| Compound | Symmetry | Case | Functional | Remark | Computed band gap [eV] | experimental value |
|---|---|---|---|---|---|---|
| Mg2PtSi | P6_3/mmc, No. 194 | (10-10) slab, 3.7 Å thick | DFT (LDA) | - | 0.0 | - |
| YSc2AlN4 | P2/m | - | DFT-PBEsol | - | 0.2 | - |
| ordered YBiSe1.5Te1.5 | Cm, No. 8 | - | PBE0@PBE | - | 1.9 | - |
| ilmenite-type MgSnO3 | R-3, No. 148 | (0001) slab, 18.8 Å thick | HSE06@PBE | - | 4.5 | MgSnO3 (phase not stated): optical gap 3.38 eV (film, direct allowed, spray-deposited from 1:1 Mg:Sn solution, annealed at 500 C, Tauc plot) |
| wurtzite ZnS | P6_3mc, No. 186 | (10-10) slab, 13.3 Å thick | PBEsol+D3(BJ) | - | 2.1 | bulk ZnS (2H, P63mc): band gap 3.91 eV (2 K, gap at Gamma) |
| ScAlSi2O7 | C2 | - | DFT-PBE | - | 4.5 | - |
| trirutile-type MgTa2O6 | - | (001) slab, 18.4 Å thick | PBE0@PBE | - | 5.4 | bulk MgTa2O6 (P42/mnm): band gap 4.28 eV (absorption edge in optical transmission) |
| MoNiSi | - | (110) film, about 10 Å thick (on the ordered crystal's own axes) | DFT-r2SCAN | - | 0.0 | - |
| WSSe | P-3m1 | - | HSE06@PBE | - | 1.2 | WSSe (P3m1): optical gap 1.84 eV (film, 1 layer, photoluminescence band centre) |
| TaRe2 | I4/mmm | (110) surface, 4.5 Å film | DFT-PBEsol | - | 0.0 | - |
| half-Heusler ZrNiSn | F-43m, No. 216 | - | DFT-r2SCAN | - | 0.6 | band gap 0.66 eV (half-Heusler, single crystal, ARPES) |
| Ru3RhCo2Al6 | P2/m, No. 10 | (100) slab, 12.4 Å thick | DFT-PBEsol | - | 0.0 | - |
| NbSi2 | - | film with its surfaces parallel to the (0001) planes, with a thickness of about 13 Å | DFT (LDA) | - | 0.0 | - |
| ordered Na0.5Li0.5NbN2 | P2/m, No. 10 | - | DFT-PBEsol | - | 1.0 | - |
| ScAlSe3 | P3m1, No. 156 | 2D form, 1 monolayer | rSCAN | - | 1.6 | - |
| B2NP | P3m1, No. 156 | (11-20) slab, 10.1 Å thick | DFT-HSE06 | - | 1.2 | - |
| ordered Hf0.8Zr0.2Se2 | C2/m, No. 12 | 2D form, 2 ML | DFT-r2SCAN | - | 0.9 | - |
| ordered AlP0.5As0.5 | Pm, No. 6 | - | HSEsol | - | 2.0 | - |
| NaLuO2 | I4_1/amd, No. 141 | (001) slab, 5.0 Å thick | PBE0@PBE | - | 5.1 | - |
| corundum-type Ga2O3 | - | (0001) slab, 6.8 Å thick | HSE06@PBE | - | 4.5 | bulk Ga2O3 (α, corundum, R-3c): band gap 5.1 eV |
| Mn3Ir | P6_3/mmc, No. 194 | (0001) slab, 6.0 Å thick | vdW-DF-cx | doubtful | 0.0 | bulk Mn3Ir (L12 (AuCu3 type), Pm-3m): band gap 0 eV (metallic, no gap) |
| wurtzite CdSe | - | (10-10) slab, 7.5 Å thick | DFT-HSE06 | - | 2.2 | bulk CdSe (P63mc): band gap 1.74 eV (300 K) |
| antifluorite K2Te | - | - | HSEsol | - | 2.8 | - |
| GaF3 | R-3c, No. 167 | (10-10) slab, 5.7 Å thick | DFT-PBE | - | 3.8 | bulk GaF3 (R-3c): band gap 9.8 eV |